compound	space group	method	result	experimental value
rhombohedral Cs3(B12H12)Cl	R-3m, rhombohedral	HSE06	computed direct band gap 6.38 eV; computed Eg (with SOC) 6.35 eV	-
K3NaRe2O9	P63/mmc	HSE06	computed direct band gap 3.44 eV; computed Eg (with SOC) 3.36 eV; computed minimum direct band gap with spin-orbit coupling 3.36 eV	-
trigonal Pu2PON	P3m1, trigonal	HSE06	computed direct band gap 0.48 eV	-
monoclinic RbSrCrO4 (rubidium strontium chromium oxide)	P21/m, monoclinic	HSE06	computed direct band gap 2.31 eV	-
monoclinic FrPN2	C2/c, monoclinic	HSE06	computed direct band gap 4.08 eV; computed Eg (with SOC) 4.08 eV; computed minimum direct band gap with spin-orbit coupling 4.08 eV	-
monoclinic AgScW2O8 (silver scandium tungsten oxide)	C2/c, monoclinic	HSE06	computed direct band gap 3.51 eV; computed Eg (with SOC) 3.29 eV; computed minimum direct band gap with spin-orbit coupling 3.45 eV	-
monoclinic TlCoNbS3 (thallium cobalt niobium sulfide)	P21/m, monoclinic	HSE06	computed direct band gap 1.02 eV	-
monoclinic FeNbO4	P2/c, monoclinic	HSE06	computed direct band gap 3.60 eV	optical gap 2.04 eV (monoclinic, powder, diffuse reflectance)
triclinic KTaH2Cl8	P-1, triclinic	HSE06	computed direct band gap 4.11 eV; computed Eg (with SOC) 3.97 eV; computed minimum direct band gap with spin-orbit coupling 4.03 eV	-
trigonal RbLiZrBr6 (rubidium lithium zirconium bromide)	P-31c, trigonal	HSE06	computed direct band gap 4.11 eV; computed Eg (with SOC) 3.93 eV; computed minimum direct band gap with spin-orbit coupling 3.93 eV	-
cubic ordered Cs0.25Rb0.75Cl	Pm-3m, cubic	HSE06	computed direct band gap 6.09 eV; computed Eg (with SOC) 6.02 eV	-
triclinic Ca8Fe5Al3O20 (calcium iron aluminum oxide)	P1, triclinic	HSE06	computed direct band gap 3.60 eV	-
monoclinic Ca3Ga2N4 (calcium gallium nitride)	C2/m, monoclinic	HSE06	computed direct band gap 2.12 eV; computed Eg (with SOC) 2.12 eV	-
monoclinic CdScF5 (cadmium scandium fluoride)	C2/c, monoclinic	r²SCAN	computed direct band gap 5.79 eV	-
monoclinic ordered Sr3Sb0.5AsP0.5	P21/c, monoclinic	HSE06	computed direct band gap 1.46 eV; computed Eg (with SOC) 1.40 eV; computed minimum direct band gap with spin-orbit coupling 1.40 eV	-
orthorhombic Na2BaBr4 (sodium barium bromide)	Cmcm, orthorhombic	HSE06	computed direct band gap 5.46 eV; computed Eg (with SOC) 5.12 eV; computed minimum direct band gap with spin-orbit coupling 5.35 eV	-
rhombohedral MnCr2HfS6 (manganese chromium hafnium sulfide)	R3, rhombohedral	HSE06	computed direct band gap 1.83 eV; computed Eg (with SOC) 1.36 eV	-
rhombohedral SrNiCr2O8 (strontium nickel chromium oxide)	R-3, rhombohedral	HSE06	computed direct band gap 3.67 eV	-
monoclinic TlCoInCl6 (thallium cobalt indium chloride)	C2, monoclinic	HSE06	computed direct band gap 3.78 eV; computed Eg (with SOC) 3.74 eV	-
C3H9ClOPdS	P21/c	r2SCAN+rVV10	computed direct band gap 2.99 eV	-
cubic Sr6ZrO8 (strontium zirconium oxide)	Fm-3m, cubic	HSE06	computed direct band gap 5.32 eV; computed Eg (with SOC) 5.29 eV	-
cubic (NH4)2PtI6	Fm-3m, cubic	r2SCAN+rVV10	computed direct band gap 0.39 eV; computed Eg (with SOC) 0.30 eV	band gap 1.36 eV (cubic vacancy-ordered double perovskite, UV-vis absorption)
monoclinic CdOsBr6 (cadmium osmium bromide)	C2/m, monoclinic	HSE06	computed direct band gap 1.74 eV	-
orthorhombic MgNiF4 (magnesium nickel fluoride)	Cmmm, orthorhombic	HSE06	computed direct band gap 6.36 eV	-